When intermetallic Cu3Sn (P6_3/mmc, #194) is calculated with PBEsol, the volume is 13.8 A^3/atom. In experiments on Cu3Sn (Cmcm), the volume is 14.29 Å³/atom (293 K, diffraction).